Simulation summary

According to PBE, Ca5Fe2Ge2 (Pbam) has a net spin moment of 0.52 μ_B/atom.

Experimentally, Sb (R-3m) at ambient pressure has a volume of 29.96 Å³/atom (4 K, diffraction). According to PBE, gray antimony (Sb) (at 3 GPa) has a V/N of 29.6 Å³/atom.

At the r²SCAN level, In2NP (P3m1) shows a mean density of states in a window of roughly ±0.2 eV centred on E<sub>F</sub> of 0.100 states/eV per atom.

In experiments on Ni2Hf3Si3 (Cmcm), the volume is 15.35 Å³/atom (diffraction). At the PET-OMat-S (machine-learned potential) level, Ni<sub>2</sub>Hf<sub>3</sub>Si<sub>3</sub> (Cmcm) shows a V/N of 15.3 Å³/atom.

According to GFN1-xTB (tight binding), In<sub>4</sub>P<sub>3</sub>N (P-43m) (-1.6% biaxial strain in the (001) plane) has an energy relative to the unstrained structure of 3.161 meV per atom and a mean in-plane stress (negative in compression) of -1.317 GPa.

Experiment gives Sc2O3 (Ia-3) a volume of 11.80 Å³/atom (diffraction). According to PBEsol, Sc2O3 (P-3m1) has a V/N of 10.8 Å³/atom.

In experiments on RbF (Fm-3m), the static permittivity is 6.5 (table mostly at 300 K). At the PBE level, rock-salt rubidium fluoride shows a static ε<sub>r</sub> of 7.3.

At the revPBE level, AlIn<sub>3</sub> (P-6m2) (remark: doubtful) shows a Fermi velocity averaged over the Fermi surface of 9.992 10⁵ m/s.

According to PBE, InPdY<sub>2</sub>Si<sub>4</sub> (P4/mmm) (remark: without LO-TO splitting) has a highest Γ-point phonon frequency of 290 cm-1.

At the MACE-MPA-0 (machine-learned potential) level, Al<sub>2</sub>BiScO<sub>6</sub> (R3) shows an incompressibility of 159 GPa.

According to PBEsol, Zn<sub>2</sub>VSc (P4/mmm) has a net spin moment of 0.39 μ_B/atom.

At the PET-OMat-S (machine-learned potential) level, Hf<sub>2</sub>BiKO<sub>6</sub> (Amm2) (-0.75% biaxial strain in the (100) plane) shows an energy relative to the unstrained structure of 1.288 meV per atom and a mean in-plane stress (negative in compression) of -1.973 GPa.

At the PBEsol level, a nanosheet of Sb<sub>4</sub>Se<sub>5</sub>S (+1.6% uniaxial strain in its plane, at right angles to a shortest lattice vector, other dimensions held) shows a calculated band gap of 0.91 eV.

According to LDA, 2H-SnS2 (P-3m1) has a V/N of 21.4 Å³/atom.

At the Stillinger-Weber (force field) level, Zn2Hg2Se3Te (Pm) shows a V/N of 26.6 Å³/atom.

When Na2FeO4 (phase not stated) is measured, the formation enthalpy is -251 kcal/mol. According to PBE, Na<sub>2</sub>FeO<sub>4</sub> (sodium ferrate) (Cmcm) (spins ferromagnetic) has a ΔH<sub>f</sub> of -1.37 eV per atom.